Q: What does HSE06 give for SrNbNO2 (Ima2) (at 5 GPa)?
A: The cell parameter a is 7.919 Å, the lattice parameter b is 5.690 Å, the unit-cell edge length c is 5.727 Å, the ρ is 5.830 g/cm3, the mean nearest-neighbor separation is 2.031 Å and the shortest bond length from O to its first coordination sphere is 1.949 Å.

Q: What does r2SCAN give for ordered Cd0.625Hg0.375S (P3m1) (+1.6% biaxial strain in the (11-20) plane)?
A: The cell parameter a is 4.213 Å, the unit-cell edge length c is 27.63 Å, the ρ is 5.650 g/cm3, the mean nearest-neighbor separation is 2.565 Å, the shortest bond length from Hg to its first coordination sphere is 2.575 Å and the largest Hg–ligand distance in the first coordination shell is 2.589 Å.

Task: estimate the HSE06 result for Fe2Si8As3P5 (P1) (P1 order with 58% unlike pairs).
Answer: cell parameter a 6.123 Å, lattice parameter b 6.292 Å, unit-cell edge length c 8.602 Å, ρ 4.011 g/cm3 and mean nearest-neighbor separation 2.263 Å

Q: What does r2SCAN give for Nb2MoAl12 (Cm) (-1% uniaxial strain along [010])?
A: The cell parameter a is 5.326 Å, the lattice parameter b is 17.76 Å, the unit-cell edge length c is 5.275 Å, the ρ is 4.090 g/cm3, the mean nearest-neighbor separation is 2.643 Å and the shortest bond length from Mo to its first coordination sphere is 2.583 Å.

Task: estimate the HSE06 result for orthorhombic perovskite PbZrO3 (Pbam) (+3% biaxial strain in the (001) plane).
Answer: cell parameter a 6.095 Å, lattice parameter b 12.15 Å, unit-cell edge length c 8.062 Å, ρ 7.710 g/cm3, mean nearest-neighbor separation 2.131 Å and shortest bond length from Zr to its first coordination sphere 2.025 Å
Experiment gives PbZrO3 (orthorhombic antiferroelectric perovskite, Pbam) a = 5.884, b = 11.786, c = 8.228 Å (300 K, Pbam setting, powder XRD, on the paper's own axes). Experiment gives unstrained PbZrO3 (Pbam) a density of 8.3 g/cm³.

Task: estimate the HSE06+D3 result for C7H6Cl4N2O2 (Cc) (at 8 GPa).
Answer: cell parameter a 5.055 Å, lattice parameter b 15.91 Å, unit-cell edge length c 10.62 Å, ρ 2.271 g/cm3, mean nearest-neighbor separation 1.258 Å and shortest bond length from C to its first coordination sphere 1.075 Å

Q: What does HSE06 give for InGaWO6 (P-31c) (-1.5% uniaxial strain along [0001])?
A: The cell parameter a is 5.082 Å, the unit-cell edge length c is 9.107 Å, the ρ is 7.570 g/cm3, the mean nearest-neighbor separation is 1.951 Å, the shortest bond length from W to its first coordination sphere is 1.914 Å and the largest W–ligand distance in the first coordination shell is 1.914 Å.

Task: estimate the r²SCAN+D3(BJ) result for CI3F (Pnma) (at 4.5 GPa).
Answer: cell parameter a 7.946 Å, lattice parameter b 9.959 Å, unit-cell edge length c 6.466 Å, ρ 5.345 g/cm3 and mean nearest-neighbor separation 1.830 Å